DFT-r2SCAN gives anhydrite (calcium sulfate) an a-axis length of 6.998 Å, a b-axis lattice constant of 6.209 Å, a lattice parameter c of 7.009 Å, a crystallographic density Dx of 2.969 g/cm3 and an avg. NN distance rNN of 1.621 Å. Experimentally, it has a = 6.992, b = 6.24, c = 6.999 Å (diffraction, on the paper's own axes) and a density of 2.9 g/cm³ (anhydrite, given as specific gravity).
DFT-PBEsol predicts that Al1 B1 P2 in P4̄m2, No. 115 (at a pressure of 20 GPa) has an a-axis length of 3.298 Å, a lattice parameter c of 5.059 Å, a crystallographic density Dx of 3.009 g/cm3, an avg. NN distance rNN of 2.016 Å, a minimum first-shell distance around B of 1.945 Å and a maximum first-shell B–neighbour separation r_max of 1.945 Å.
DFT-PBEsol predicts that Mo2 Nb1 W1 in Cmmm, No. 65 has an a-axis length of 3.164 Å, a b-axis lattice constant of 4.485 Å, a lattice parameter c of 8.958 Å, a crystallographic density Dx of 12.24 g/cm3 and an avg. NN distance rNN of 2.712 Å.
DFT-PBEsol gives Ge1 Pt1 Zr1 in F4̄3m, No. 216 ((111) biaxial strain, ε = +2%) an a-axis length of 6.179 Å, a crystallographic density Dx of 10.11 g/cm3, an avg. NN distance rNN of 2.632 Å, a minimum first-shell distance around Ge of 2.624 Å, a maximum first-shell Ge–neighbour separation r_max of 2.693 Å and a strain along the (111) plane normal of -1.540 %.
DFT-PBEsol gives W2GeSi3 in P4mm an a-axis length of 3.228 Å, a lattice parameter c of 7.913 Å, a crystallographic density Dx of 10.56 g/cm3 and an avg. NN distance rNN of 2.596 Å.
DFT-PBEsol predicts that CsCl-type nickel monoaluminide (at a pressure of 7.5 GPa) has an a-axis length of 2.824 Å, a crystallographic density Dx of 6.315 g/cm3, an avg. NN distance rNN of 2.446 Å, a minimum first-shell distance around Al of 2.446 Å, a maximum first-shell Al–neighbour separation r_max of 2.446 Å and a ΔV/V of -3.963 %. When NiAl (B2, Pm-3m) at ambient pressure is measured, a = 2.881 Å and the density is 5.96 g/cm³.
DFT-PBEsol predicts that Al1 As1 B1 N1 in R3m, No. 160 ((0001) biaxial strain, ε = -2%) has an a-axis length of 3.186 Å, a lattice parameter c of 16.36 Å, a crystallographic density Dx of 4.389 g/cm3, an avg. NN distance rNN of 1.775 Å, a minimum first-shell distance around N of 1.577 Å and a maximum first-shell N–neighbour separation r_max of 1.577 Å.
DFT-PBEsol predicts that Al1 B1 N1 P1 in P3m1, No. 156 (at a pressure of 4 GPa) has an a-axis length of 3.136 Å, a lattice parameter c of 5.270 Å, a crystallographic density Dx of 3.063 g/cm3, an avg. NN distance rNN of 1.756 Å, a minimum first-shell distance around N of 1.584 Å and a maximum first-shell N–neighbour separation r_max of 1.584 Å.
DFT-PBEsol predicts that B1 barium selenide has an a-axis length of 6.565 Å, a crystallographic density Dx of 5.077 g/cm3, an avg. NN distance rNN of 3.283 Å, a minimum first-shell distance around Se of 3.283 Å and a maximum first-shell Se–neighbour separation r_max of 3.283 Å. Experiment gives it a = 6.595 Å (quoted experimental value) and a density of 5.02 g/cm³ (cubic, 298 K).
DFT-PBEsol predicts that rock-salt cesium iodide has an a-axis length of 7.648 Å, a crystallographic density Dx of 3.858 g/cm3, an avg. NN distance rNN of 3.824 Å and a mean Cs–neighbor distance (6 nearest neighbors) of 3.824 Å. In the lab, it shows a = 7.66 Å (β, rock-salt). In the lab, CsI (Pm-3m) shows a density of 4.51 g/cm³ (298 K, unactivated).
PBE+D3(BJ) predicts that 2H-tin disulfide in P3̄m1, No. 164 ((0001) biaxial strain, ε = -1.6%) has an a-axis length of 3.609 Å, a lattice parameter c of 5.869 Å, a crystallographic density Dx of 4.586 g/cm3, an avg. NN distance rNN of 2.567 Å, a minimum first-shell distance around S of 2.567 Å and a maximum first-shell S–neighbour separation r_max of 2.567 Å. Experimentally, unstrained SnS2 (1T layered, P-3m1) has a = 3.65, c = 5.9 Å. Experimentally, unstrained SnS2 (P-3m1) has a density of 4.5 g/cm³ (288 to 298 K).
DFT-PBEsol gives delta′-niobium nitride in P6₃/mmc, No. 194 (at a pressure of 8 GPa) an a-axis length of 2.937 Å, a lattice parameter c of 5.466 Å, a crystallographic density Dx of 8.697 g/cm3, an avg. NN distance rNN of 2.178 Å, a minimum first-shell distance around Nb of 2.178 Å and a maximum first-shell Nb–neighbour separation r_max of 2.178 Å. As measured, NbN (B1 (NaCl), Fm-3m) at ambient pressure has a density of 8.43 g/cm³. As measured, NbN (δ', P63/mmc) at ambient pressure has a = 2.97, c = 5.55 Å.
DFT-r2SCAN gives Mo1 N2 Ti1 in Imm2, No. 44 ((001) biaxial strain, ε = -2.4%) an a-axis length of 2.734 Å, a b-axis lattice constant of 2.744 Å, a lattice parameter c of 10.08 Å, a crystallographic density Dx of 7.543 g/cm3, an avg. NN distance rNN of 2.115 Å and a minimum first-shell distance around Ti of 2.100 Å.
DFT-PBEsol predicts that Al1 Ba1 Ge1 H1 in P3m1, No. 156 (at a pressure of 8 GPa) has an a-axis length of 4.232 Å, a lattice parameter c of 4.683 Å, a crystallographic density Dx of 5.441 g/cm3, an avg. NN distance rNN of 2.104 Å, a minimum first-shell distance around Al of 1.733 Å and a maximum first-shell Al–neighbour separation r_max of 1.733 Å. Measurements on Al1 Ba1 Ge1 H1 (P3m1) at ambient pressure find a = 4.345 Å (powder diffraction).
DFT-PBEsol predicts that CuAu-ordered GaAlN2 in P-4m2 has an a-axis length of 3.143 Å, a lattice parameter c of 4.425 Å, a crystallographic density Dx of 4.737 g/cm3, an avg. NN distance rNN of 1.909 Å, a minimum first-shell distance around Ga of 1.949 Å and a maximum first-shell Ga–neighbour separation r_max of 1.949 Å.
DFT-PBEsol gives KYS2 in R-3m an a-axis length of 3.991 Å, a lattice parameter c of 21.71 Å, a crystallographic density Dx of 3.196 g/cm3 and an avg. NN distance rNN of 2.839 Å. Experiment gives KYS2 (R-3m) a = 4.022 Å (α-NaFeO2 type, X-ray diffraction).
DFT-PBEsol gives Cu1 S2 Sc1 in P3m1, No. 156 an a-axis length of 3.702 Å, a lattice parameter c of 5.917 Å, a crystallographic density Dx of 4.081 g/cm3 and an avg. NN distance rNN of 2.324 Å. Experimentally, Cu1 S2 Sc1 (P3m1) has a = 3.729, c = 6.099 Å (trigonal).
DFT-PBEsol gives 6H-silicon carbide in P6₃mc, No. 186 ((112̄0) biaxial strain, ε = +0.8%) an a-axis length of 3.097 Å, a lattice parameter c of 15.24 Å, a crystallographic density Dx of 3.174 g/cm3, an avg. NN distance rNN of 1.891 Å, a minimum first-shell distance around Si of 1.890 Å and a maximum first-shell Si–neighbour separation r_max of 1.907 Å. As measured, unstrained SiC (6H, P63mc) has a = 3.07 Å (300 K) and a density of 3.21 g/cm³.
DFT-PBEsol predicts that Be2 Mg1 N2 in P3̄m1, No. 164 (at a pressure of 1.5 GPa) has an a-axis length of 2.932 Å, a lattice parameter c of 5.052 Å, a crystallographic density Dx of 3.105 g/cm3, an avg. NN distance rNN of 1.847 Å, a minimum first-shell distance around Mg of 2.196 Å and a maximum first-shell Mg–neighbour separation r_max of 2.196 Å. Experiment gives Be2 Mg1 N2 (P-3m1) at ambient pressure a = 2.955, c = 5.088 Å (diffraction).
DFT-r2SCAN predicts that dicalcium nitride in R3̄m, No. 166 has an a-axis length of 3.590 Å, a lattice parameter c of 19.31 Å, a crystallographic density Dx of 2.176 g/cm3 and an avg. NN distance rNN of 2.418 Å. In experiments on it, a = 3.638 Å (anti-CdCl2 type).
DFT-PBEsol gives NbCoSn in F-43m an a-axis length of 5.892 Å, a crystallographic density Dx of 8.786 g/cm3 and an avg. NN distance rNN of 2.551 Å. Experimentally, it has a = 5.947 Å (diffraction) and a density of 8.51 g/cm³ (half-Heusler, polycrystal, 99.86% dense, spark plasma sintered, Archimedes).
DFT-r2SCAN predicts that sodium hexafluoroantimonate in Fm3̄m, No. 225 (at a pressure of 5 GPa) has an a-axis length of 7.961 Å, a crystallographic density Dx of 3.406 g/cm3, an avg. NN distance rNN of 1.904 Å, a minimum first-shell distance around Sb of 1.876 Å, a maximum first-shell Sb–neighbour separation r_max of 1.876 Å and a ΔV/V of -10.90 %. In the lab, NaSbF6 (Fm-3m) at ambient pressure shows a = 8.203 Å.
DFT-PBEsol predicts that TiNiSi in F-43m (at 15 GPa) has an a-axis length of 5.379 Å, a crystallographic density Dx of 5.745 g/cm3, an avg. NN distance rNN of 2.329 Å, a minimum first-shell distance around Ti of 2.329 Å, a maximum first-shell Ti–neighbour separation r_max of 2.329 Å and a ΔV/V of -7.205 %.
DFT-PBEsol predicts that Cu1 Ir1 in P4/mmm, No. 123 has an a-axis length of 2.657 Å, a lattice parameter c of 3.647 Å, a crystallographic density Dx of 16.50 g/cm3 and an avg. NN distance rNN of 2.618 Å.
DFT-PBEsol gives Fe2 Si2 Zr1 in I4/mmm, No. 139 an a-axis length of 3.807 Å, a lattice parameter c of 9.262 Å, a crystallographic density Dx of 6.410 g/cm3 and an avg. NN distance rNN of 2.359 Å.
DFT-PBEsol gives aluminum nitride ((0001) biaxial strain, ε = -0.5%) an a-axis length of 3.099 Å, a lattice parameter c of 5.003 Å, a crystallographic density Dx of 3.271 g/cm3, an avg. NN distance rNN of 1.887 Å, a minimum first-shell distance around N of 1.887 Å and a maximum first-shell N–neighbour separation r_max of 1.903 Å. Measurements on unstrained AlN (2H, P63mc) find a density of 3.26 g/cm³. Measurements on unstrained AlN (P63mc) find a = 3.112, c = 4.98 Å.
DFT-PBEsol predicts that BeTe in F-43m (+2% uniaxial strain along [111]) has an a-axis length of 5.633 Å, a crystallographic density Dx of 5.079 g/cm3, an avg. NN distance rNN of 2.433 Å, a minimum first-shell distance around Te of 2.433 Å, a maximum first-shell Te–neighbour separation r_max of 2.459 Å and an average lateral strain of -0.329 %. Experimentally, unstrained BeTe (F-43m) has a density of 5.09 g/cm³. Experimentally, unstrained BeTe (sphalerite, F-43m) has a = 5.626 Å (298 K).
DFT-PBEsol gives rock-salt tantalum carbide in Fm3̄m, No. 225 an a-axis length of 4.440 Å, a crystallographic density Dx of 14.64 g/cm3, an avg. NN distance rNN of 2.220 Å, a minimum first-shell distance around C of 2.220 Å and a maximum first-shell C–neighbour separation r_max of 2.220 Å. Experimentally, it has a = 4.46 Å (fcc) and a density of 14.5 g/cm³ (cubic, 293 K).
DFT-PBEsol predicts that rock-salt rubidium fluoride has an a-axis length of 5.609 Å, a crystallographic density Dx of 3.933 g/cm3, an avg. NN distance rNN of 2.804 Å and a mean F–neighbor distance (6 nearest neighbors) of 2.804 Å. In experiments on it, a = 5.652 Å (fcc, 298 K) and the density is 3.8665 g/cm³ (NaCl structure).
DFT-PBEsol gives Zn2STe in P3m1 (+2% biaxial strain in the (0001) plane) an a-axis length of 4.117 Å, a lattice parameter c of 6.569 Å, a crystallographic density Dx of 5.003 g/cm3, an avg. NN distance rNN of 2.417 Å, a minimum first-shell distance around Te of 2.582 Å and a maximum first-shell Te–neighbour separation r_max of 2.633 Å.
DFT-r2SCAN gives Ga1 Ge1 H1 Sr1 in P3m1, No. 156 an a-axis length of 4.214 Å, a lattice parameter c of 4.997 Å and a crystallographic density Dx of 4.990 g/cm3.
DFT-PBEsol predicts that antiperovskite Sr₃NSb has an a-axis length of 5.130 Å, a crystallographic density Dx of 4.903 g/cm3, an avg. NN distance rNN of 2.778 Å, a minimum first-shell distance around N of 2.565 Å and a maximum first-shell N–neighbour separation r_max of 2.565 Å. When it is measured, a = 5.173 Å (Guinier powder XRD).